Calculated properties

Crystal	Symmetry	Case	experiment	Functional	Calculated band gap [eV]
wurtzite ZnTe	P63mc	-	ZnTe (P63mc): band gap = 2.3 eV (nanostructure, micro-photoluminescence of single nanowires at room temperature)	HSEsol	1.93
half-Heusler SnAuSc(110) slab	F-43m, cubic	6.9 Å film	-	HSE06	0.00
rock-salt GaN	Fm-3m	-	GaN (P63mc): band gap = 3.4 eV (bulk)	GW (G₀W₀@PBE)	1.53
PtGe2(001) slab	Pnnm, orthorhombic	5.8 Å film	bulk PtGe2 (Pnnm): band gap = 0 eV (metallic, no gap)	r²SCAN	0.00
SnGe2(11-20) slab	P3m1, trigonal	6.4 Å film, hydrogen-capped	-	PBE	0.89
trigonal BaSi2(11-20) slab	P-3m1, trigonal	10.1 Å film	bulk BaSi2 (phase not stated): band gap = 1.3 eV (approximate value)	PBE	0.00
Sc2MgGeO6(010) slab	P2_1/c, monoclinic	10.6 Å film	-	HSE06	4.63
PbBr2	R-3m, rhombohedral	-	PbBr2 (Pnma): band gap = 4.1 eV (8 K, two-photon excitation spectroscopy)	HSE06	3.36
MoW2S6	Cm, monoclinic	sheet, 3 layers	-	vdW-DF-cx	1.06
NbSe2Br2	C2/m, monoclinic	-	-	HSE06	1.55
AlCl3	C2/m, monoclinic	sheet, 1 layer	-	HSE06@PBE	7.11
Ti5HfN6(100) slab	C2/m, monoclinic	4.5 Å film	-	LDA	0.00
ZrPtS2Se2	Pm	-	-	LDA	0.36
ordered In0.8Al0.2As0.4P0.4Sb0.2	C2, monoclinic	-	-	HSE06@PBE	1.04
ordered In0.5Ga0.5Se	R3m, rhombohedral	sheet, 3 layers	-	r²SCAN+D4	1.13
ordered Hf0.5Zr1.5SiN4	Pm, monoclinic	-	-	PBE0@PBE	3.69
Mg4H2O5	P-3m1	-	-	HSE06@PBE	6.24
ordered PbZr0.5Ti0.5O3	P4mm, tetragonal	-	-	GW (G₀W₀@PBE)	3.62
Ge2Bi2InGaSe8	-	sheet	-	HSE06	0.89
In3PAsSb(010) slab	Imm2, orthorhombic	6.5 Å film	-	r²SCAN	0.35
BiTeCl	P63mc	-	band gap = 0.7 eV (polar hexagonal layered, optical spectroscopy)	HSE06	1.73
ordered Si0.5Sn0.5(100) slab	Pmm2, orthorhombic	6.4 Å film, hydrogen-capped	-	HSE06	2.03
B3SbAs2	Imm2	(010) surface, 15.7 Å film	-	HSEsol	0.60
K3SbSe4	R3c, rhombohedral	-	-	PBE0@PBE	3.15
gamma-GaSe	R3m	sheet, 1 layer	GaSe (R3m): band gap = 2.3 eV (film, doped, 3 layers, 77 K, Scanning tunnelling spectroscopy)	r²SCAN+D3(BJ)	2.56
ordered Hf0.75Zr0.25Se2	C2/m, monoclinic	sheet, 1 layer	-	HSE06@PBE	1.38
InAlO3	R32	-	-	PBEsol	2.49
PtAg2Au3	P4mm	-	-	PBE	0.00
GaLiSe2	Cm, monoclinic	-	GaLiSe2 (Pna21): band gap = 3.65 eV (single crystal, 298 K)	r²SCAN	0.38
ordered AlP0.5As0.5(11-20) slab	P3m1, trigonal	3.9 Å film	-	HSE06@PBE	2.87
ZnCd2Te3(010) slab	Imm2, orthorhombic	20.2 Å film	-	HSE06@PBE	1.90
α-cristobalite-like CO2	P41212	(001) surface, 12.7 Å film	-	B3LYP	7.94